Na2ZrSeO6 [R-3, no. 148], -2% biaxial strain in the (0001) plane / PET-OMat-S (machine-learned potential) / mean atomic volume 11.2 Å3/atom
CuVF6 [R-3, no. 148] / B3PW91 / mean atomic volume 13.6 Å3/atom
Na2ZnF4 [I4/mmm, no. 139] / GGA-PBEsol / mean atomic volume 13.3 Å3/atom
MnPdSeS3 [Cm, no. 8], +0.8% uniaxial strain along [010] / r2SCAN+rVV10 / mean atomic volume 19.0 Å3/atom
ScAsO4 [P21/c] / GGA-PBEsol / mean atomic volume 10.5 Å3/atom
Zr3W3C5 [Cm], -1% biaxial strain in the (001) plane / rev-vdW-DF2 / mean atomic volume 12.3 Å3/atom
Ag2RuBr6 [R-3, no. 148] / rev-vdW-DF2 / mean atomic volume 26.0 Å3/atom
diamond-cubic Ge [Fd-3m] / MS2 / mean atomic volume 22.8 Å3/atom [experiment: volume = 22.64 Å³/atom (298 K, diffraction)]
L12 NbRu3 / PET-OMat-S (machine-learned potential) / mean atomic volume 14.8 Å3/atom
Ag2CdGeTe4 [I-42m], -3% uniaxial strain along [100] / PET-OMAD-S (machine-learned potential) / mean atomic volume 31.2 Å3/atom
Sc6TeO12 [R-3, no. 148], at 4 GPa / GGA-PBEsol / mean atomic volume 11.1 Å3/atom
Cr3WTi2C6 [C2/m, no. 12] / GGA-PBEsol / mean atomic volume 9.1 Å3/atom
Cu3IrZn8 [Pm-3m, no. 221] / PET-OMat-S (machine-learned potential) / mean atomic volume 16.6 Å3/atom
HfS [I41md, no. 109] / CHGNet 0.3.0 (machine-learned potential) / mean atomic volume 17.3 Å3/atom
PtCu2Al3 [P-3m1] / GGA-PBEsol / mean atomic volume 13.4 Å3/atom
C10H4N2S2 [P21/c, no. 14] / HSE06+D3(BJ) / mean atomic volume 12.3 Å3/atom [experiment: volume = 12.86 Å³/atom (293 K, diffraction)]
MgCd2ZnTe4 [R3m, no. 160], R3m order with 20% unlike pairs / HSE / mean atomic volume 33.3 Å3/atom
MgGeSbAs [Ama2, no. 40], C2 order with 58% unlike pairs / r²SCAN / mean atomic volume 28.2 Å3/atom
C8H4Cl2N2 [C2/c, no. 15], at 8 GPa / rVV10 / mean atomic volume 9.3 Å3/atom [experiment: C8H4Cl2N2 (C2/c) at ambient pressure: volume = 12.25 Å³/atom (120 K, diffraction)]
In2O2ClBr [Pmm2] / rev-vdW-DF2 / mean atomic volume 20.8 Å3/atom
CHN [I4mm], at 4 GPa / PET-OMAD-S+D3(BJ) (machine-learned potential) / mean atomic volume 9.5 Å3/atom
B2Sb3N4P [I-4m2] / rMS-RPBEl / mean atomic volume 13.9 Å3/atom
MnCoN2 [I-42d, no. 122] / GGA-PBEsol / mean atomic volume 9.3 Å3/atom
Sc2O3 [Pbca, no. 61], +1.2% biaxial strain in the (100) plane / PET-OMAD-S (machine-learned potential) / mean atomic volume 11.5 Å3/atom [experiment: unstrained Sc2O3 (Ia-3): volume = 11.96 Å³/atom (diffraction)]